DFT results

Crystal & Symmetry & System & Functional & Remark & Result & measured \\
\hline
CaSb3 & C2/m & neutral Sb interstitial, 32-atom cell & rMS-RPBEl & - & mean density of states in a window of roughly ±0.4 eV centred on E$_F$ 0.297 states/eV per atom & - \\
trigonal HfV$_3$Ga$_2$N$_2$ & P3m1 & - & rVV10 & - & mean density of states in a window of roughly ±0.4 eV centred on E$_F$ 0.696 states/eV per atom & - \\
tetragonal HfPd$_5$Zn & P4/mmm & Va$_{Pd}^{0}$ defect (12-fold site), supercell of 28 atoms & vdW-DF2 & - & mean density of states in a window of roughly ±0.4 eV centred on E$_F$ 0.377 states/eV per atom & - \\
cubic TmAl$_2$ & Fd$\bar{3}$m & Va$_{Tm}^{0}$ defect, supercell of 24 atoms & DFT (PBEsol) & - & mean density of states in a window of roughly ±0.4 eV centred on E$_F$ 2.542 states/eV per atom; spin polarization near the Fermi level -78.64 %; total spin moment per cell 9.48 Bohr magnetons; maximum local spin moment 1.350 Bohr magnetons & - \\
Sc4Hf3TaN8 & R-3m & - & HSEsol & - & mean density of states in a window of roughly ±0.4 eV centred on E$_F$ 0.209 states/eV per atom & - \\
orthorhombic Ca$_2$TiNi$_3$As$_4$ & C222 & Si$_{As}$ defect (site 3 of 3), 1/12 substitution & r2SCAN meta-GGA & doubtful: the average over energy may be far from the value at the Fermi level itself, and can even change the other way & mean density of states in a window of roughly ±0.4 eV centred on E$_F$ 0.448 states/eV per atom & - \\
TiCo2Se3 & P21/m & neutral Li interstitial, 24-atom cell & rVV10 & - & mean density of states in a window of roughly ±0.4 eV centred on E$_F$ 0.830 states/eV per atom; spin polarization near the Fermi level -17.12 %; total spin moment per cell 8.834 Bohr magnetons; maximum local spin moment 1.303 Bohr magnetons & - \\
TaSiTe & P4/nmm & - & HSE06 hybrid DFT & - & mean density of states in a window of roughly ±0.4 eV centred on E$_F$ 0.356 states/eV per atom & - \\
tetragonal Sr$_2$FeAlO$_6$ & P4/mmm & Zn$_{Al}$ defect, 1/4 substitution & HSE06 hybrid DFT & doubtful & mean density of states in a window of roughly ±0.4 eV centred on E$_F$ 0.202 states/eV per atom; spin polarization near the Fermi level -61.13 %; total spin moment per cell 16.82 Bohr magnetons & - \\
cubic Pt$_7$Sb & Fm$\bar{3}$m & - & DFT-LDA & - & mean density of states in a window of roughly ±0.4 eV centred on E$_F$ 1.012 states/eV per atom & - \\
VCr2Co3Rh2 & C2/m & - & SOGGA11 & - & mean density of states in a window of roughly ±0.4 eV centred on E$_F$ 1.258 states/eV per atom; spin polarization near the Fermi level 5.75 %; maximum local spin moment 0.238 Bohr magnetons & - \\
Sr2CaCu2 & P4/mbm & - & r2SCAN+D3(BJ)-ATM & - & mean density of states in a window of roughly ±0.4 eV centred on E$_F$ 0.616 states/eV per atom & - \\
monoclinic ordered Si$_{2.5}$Sn$_{1.5}$C & Cm & Va$_{Si}^{0}$ defect (next to 3 C), supercell of 30 atoms & rev-vdW-DF2 & - & mean density of states in a window of roughly ±0.4 eV centred on E$_F$ 0.262 states/eV per atom & - \\
hexagonal Zr$_5$Sb$_3$ & P6$_3$/mcm & Va$_{Zr}^{0}$ defect (5-fold site), supercell of 32 atoms & HSE06 hybrid DFT & - & mean density of states in a window of roughly ±0.4 eV centred on E$_F$ 0.566 states/eV per atom & - \\
trigonal Ti$_2$S$_3$ & P$\bar{3}$1c & S$_{i}^{0}$ defect, supercell of 40 atoms & BEEF-vdW & - & mean density of states in a window of roughly ±0.4 eV centred on E$_F$ 0.559 states/eV per atom & - \\
cubic TiF$_3$ & - & - & r2SCAN meta-GGA & - & mean density of states in a window of roughly ±0.4 eV centred on E$_F$ 0.550 states/eV per atom; spin polarization near the Fermi level 99.90 %; maximum local spin moment 0.794 Bohr magnetons & - \\
orthorhombic MgScTiS$_4$ & Imma & Va$_{Mg}^{0}$ defect, supercell of 28 atoms & r2SCAN meta-GGA & - & mean density of states in a window of roughly ±0.4 eV centred on E$_F$ 0.133 states/eV per atom; spin polarization near the Fermi level 77.98 %; total spin moment per cell 2 Bohr magnetons; maximum local spin moment 0.442 Bohr magnetons & - \\
monoclinic Ta$_3$Mo$_5$C$_4$N$_4$ & Cm & P$_{C}$ defect (site 3 of 3), 1/8 substitution & DFT (PBEsol) & - & mean density of states in a window of roughly ±0.4 eV centred on E$_F$ 0.320 states/eV per atom & - \\
MgZnSn & Cmc21 & Cd substituting for Zn, 1 in 8 & HISS & - & mean density of states in a window of roughly ±0.4 eV centred on E$_F$ 0.181 states/eV per atom & - \\
Hf3VC4 & Pm-3m & neutral C vacancy (next to 6 Hf), 32-atom cell & BEEF-vdW & - & mean density of states in a window of roughly ±0.4 eV centred on E$_F$ 0.418 states/eV per atom & - \\
Sn5Ge7 & P-4m2 & In substituting for Ge (site 4 of 4), 1 in 14 & vdW-DF3-opt1 & - & mean density of states in a window of roughly ±0.4 eV centred on E$_F$ 0.167 states/eV per atom & - \\
orthorhombic Sr$_2$Fe$_3$O$_3$S$_2$ & Pbam & - & DFT-LDA & - & mean density of states in a window of roughly ±0.4 eV centred on E$_F$ 0.626 states/eV per atom; spin polarization near the Fermi level -45.68 %; maximum local spin moment 3.141 Bohr magnetons & ordered moment 3.75 μB (for Fe, 2 K, neutron powder diffraction) \\
hexagonal ZrTa$_2$ & P6$_3$/mmc & Hf$_{Ta}$ defect (6-fold site), 1/24 substitution & r2SCAN+D3(BJ) & - & mean density of states in a window of roughly ±0.4 eV centred on E$_F$ 1.452 states/eV per atom & - \\
AgInSeTe & R3m & - & SG4 & - & mean density of states in a window of roughly ±0.4 eV centred on E$_F$ 0.288 states/eV per atom & - \\
tetragonal La$_2$Pd$_4$BiSb$_3$ & P$\bar{4}$m2 & Pd$_{Sb}^{0}$ defect (5-fold site), supercell of 30 atoms & HSE06 hybrid DFT & - & mean density of states in a window of roughly ±0.4 eV centred on E$_F$ 0.374 states/eV per atom & - \\
TaIrSi & Pnma & - & TM & - & mean density of states in a window of roughly ±0.4 eV centred on E$_F$ 0.306 states/eV per atom & - \\
delafossite PtCoO$_2$ & - & Ag$_{Pt}$ defect, doped with 14.3% silver & DFT (PBEsol) & - & mean density of states in a window of roughly ±0.4 eV centred on E$_F$ 0.261 states/eV per atom & - \\
orthorhombic W$_{13}$Cr$_3$ & Amm2 & Ti$_{W}$ defect (site 2 of 7), 1/26 substitution & HSEsol & - & mean density of states in a window of roughly ±0.4 eV centred on E$_F$ 0.335 states/eV per atom & - \\
AuNTi3 & Cmcm, no. 63 & P_N defect, 1 out of 6 & MS0 & - & mean density of states in a window of roughly ±0.4 eV centred on E$_F$ 0.689 states/eV per atom & - \\
monoclinic RhAgTe$_4$ & P2/m & Cu$_{Ag}$ defect, 1/4 substitution & DFT-LDA & - & mean density of states in a window of roughly ±0.4 eV centred on E$_F$ 0.387 states/eV per atom & - \\
Ta2Mo5C3N4 & P-6m2 & B substituting for C (next to 3 Mo and 3 Ta), 16.7% B & optB88-vdW & - & mean density of states in a window of roughly ±0.4 eV centred on E$_F$ 0.465 states/eV per atom & - \\
tetragonal ordered Hf$_{0.5}$Zr$_{0.5}$Ir$_2$Zn & P4/mmm & - & r2SCAN meta-GGA & doubtful & mean density of states in a window of roughly ±0.4 eV centred on E$_F$ 0.166 states/eV per atom & - \\